{"formula": "C4H6O2S4", "sg": "#2", "xc": "r²SCAN with spin–orbit coupling", "valence-band spin-splitting energy [meV]": 0.00, "spin-splitting parameter α of the valence band [eV Å]": 0.00, "spin splitting of the conduction band [meV]": 0.00, "spin-splitting strength α in the conduction band [eV Å]": 0.00}
{"formula": "Ge2NiPtSr", "sg": "#119", "xc": "r2SCAN meta-GGA", "K_0 [GPa]": 80}
{"formula": "FeLa3MnS7", "sg": "#173", "xc": "r2SCAN meta-GGA", "unsigned quadrupole coupling constant (QCC) of Mn [MHz]": 4.28, "highest-frequency Mn NQR line [MHz]": 1.28, "electric field gradient (EFG) V_zz at iron nuclei [×10²¹ V/m²]": -0.45, "EFG asymmetry parameter η at the Fe site": 0.00}
{"formula": "C10H20N4O4S", "sg": "#2", "xc": "r²SCAN+rVV10", "shear elastic modulus [GPa]": 9.2, "Young's modulus E [GPa]": 24.2, "Poisson ratio (ν)": 0.32, "ρ [g/cm³]": 1.48, "hydrostatic bulk modulus [GPa]": 13.6, "A_U": 24}
{"formula": "Sn2Sr", "sg": "#166", "case": "Sn-119 Moessbauer spectrometry", "xc": "r2SCAN meta-GGA", "isomer shift at Sn nuclei (CaSnO3 or SnO2 standard) [mm/s]": 2.05, "Sn Mössbauer ΔE_Q [mm/s]": 1.04, "electric field gradient (EFG) V_zz at tin nuclei [×10²¹ V/m²]": -12.6, "EFG asymmetry parameter η at the Sn site": 0.00}
{"formula": "Ag6BaZn2", "sg": "#123", "xc": "r2SCAN meta-GGA", "electric field gradient (EFG) V_zz at barium nuclei [×10²¹ V/m²]": -2.22, "EFG asymmetry parameter η at the Ba site": 0.00, "unsigned quadrupole coupling constant (QCC) of Ba [MHz]": 12.6, "highest-frequency Ba NQR line [MHz]": 6.32, "electric field gradient (EFG) V_zz at zinc nuclei [×10²¹ V/m²]": -2.09, "EFG asymmetry parameter η at the Zn site": 0.00}
{"formula": "Br6Cs2Np", "sg": "#225", "xc": "r²SCAN+rVV10", "E(VB) − E(VB−1) in the spin channel of the valence-band maximum [eV]": 0.00}
{"formula": "B2CaS4", "sg": "#148", "xc": "r2SCAN meta-GGA", "electron effective mass for density of states calculations [m_0]": 4.0, "300 K effective density of conduction-band states N_C [cm^-3]": 2e+20, "E_CB2 − E_CB1 [eV]": 0.00, "hole effective mass m_p* [m_0]": 2.9, "density of states effective mass of holes [m_0]": 6.8, "effective density of states for holes at T = 300 K [cm^-3]": 4.4e+20}
{"formula": "C6H4HgN4S2", "sg": "C2/c", "xc": "r²SCAN+rVV10 shifted to the HSE06 gap", "refractive index extrapolated to infinite wavelength": 1.94, "ion-clamped dielectric constant": 3.76, "index of refraction at 589 nm": 2.00, "static electronic birefringence": 0.294, "589 nm birefringence": 0.320, "Abbe number": 21}
{"formula": "CdCr2O14P4", "sg": "#2", "xc": "r²SCAN+U", "volume per atom [Å³/atom]": 11.6}
{"formula": "Fr2Cu2TiTe4", "sg": "C222", "xc": "HSE06 hybrid DFT", "calculated bandgap [eV]": 1.61}
{"formula": "Co3Ga2Nd", "sg": "#191", "xc": "r2SCAN meta-GGA", "smallest cobalt–cobalt separation d_min [Å]": 2.45, "Co–Ga nearest-neighbor distance [Å]": 2.47, "Nd–Co nearest-neighbor distance [Å]": 2.83}
{"formula": "Mg2HfVO6", "sg": "P1", "xc": "r²SCAN+U", "V–O nearest-neighbor distance [Å]": 1.78, "Hf–O nearest-neighbor distance [Å]": 1.99, "Mg–O nearest-neighbor distance [Å]": 2.00}
{"formula": "Bi3Pd4SnSr2", "sg": "#115", "xc": "r²SCAN+rVV10", "free-carrier plasma energy without interband screening [eV]": 4.33, "minimum unscreened plasma energy over polarizations [eV]": 2.98, "lowest plasmon energy [eV]": 11.11, "plasmonic quality factor −ε_1/ε_2 at 633 nm": 0.95, "absorptance averaged over the solar spectrum in the opaque limit [%]": 39, "luminous transmittance T_lum for a 10 nm thin film [%]": 56}
{"formula": "PuCo2Si2", "sg": "I4/mmm", "xc": "r2SCAN meta-GGA", "Pu-projected spin moment magnitude from a calculation with spin-orbit coupling [Bohr magnetons]": 4.46}
{"formula": "MnO6Sb2", "sg": "#150", "observed": "Curie-Weiss temperature = -19.6 K (from the magnetic susceptibility, on a powder)", "xc": "r²SCAN+U", "Weiss constant θ [K]": -28}
{"formula": "As4Te3", "sg": "R-3m", "xc": "r²SCAN+rVV10", "Fermi-level DOS including spin-orbit effects [per eV per atom]": 0.05}
{"formula": "ClNa6O5P", "sg": "#216", "xc": "r2SCAN meta-GGA", "energy above the convex hull [meV per atom]": 28, "cohesive energy E_c [eV atom⁻¹]": 4.02, "ρ [g/cm³]": 2.32}
{"formula": "Pt4Sc7Y3", "sg": "#12", "xc": "r2SCAN meta-GGA", "Sc–Pt nearest-neighbor distance [Å]": 2.71, "Y–Pt nearest-neighbor distance [Å]": 3.06}
{"formula": "La2Pd2RhSn3Y", "sg": "#38", "case": "Sn-119 Moessbauer spectrometry", "xc": "r2SCAN meta-GGA", "average isomer shift relative to CaSnO3 or SnO2 [mm/s]": 1.75}
{"formula": "Ga2Sc5Te2", "sg": "#64", "xc": "r2SCAN meta-GGA", "electric field gradient (EFG) V_zz at gallium nuclei [×10²¹ V/m²]": 4.72, "EFG asymmetry parameter η at the Ga site": 0.07, "unsigned quadrupole coupling constant (QCC) of Ga [MHz]": 19.5, "highest-frequency Ga NQR line [MHz]": 9.77, "electric field gradient (EFG) V_zz at tellurium nuclei [×10²¹ V/m²]": -3.63, "EFG asymmetry parameter η at the Te site": 0.45}
{"formula": "NiPt2Te4", "sg": "#12", "xc": "r2SCAN meta-GGA", "electron occupation of the 3d subshell per nickel atom": 8.9, "occupied Ni 3d band centre relative to E_F [eV]": -1.74, "electron occupation of the 5d subshell per platinum atom": 8.8, "occupied Pt 5d band centre relative to E_F [eV]": -4.02, "electron occupation of the 5s subshell per tellurium atom": 1.9, "occupied Te 5s band centre relative to E_F [eV]": -12.19}
{"formula": "La5N4O", "sg": "#71", "xc": "r2SCAN meta-GGA", "electron occupation of the 2p subshell per nitrogen atom": 4.0, "occupied N 2p band centre relative to E_F [eV]": -2.45}
{"formula": "C7H5BrClNO2", "sg": "#1", "observed": "volume = 12.95 Å³/atom (298 K, diffraction)", "xc": "r²SCAN+rVV10", "volume per atom [Å³/atom]": 12.1}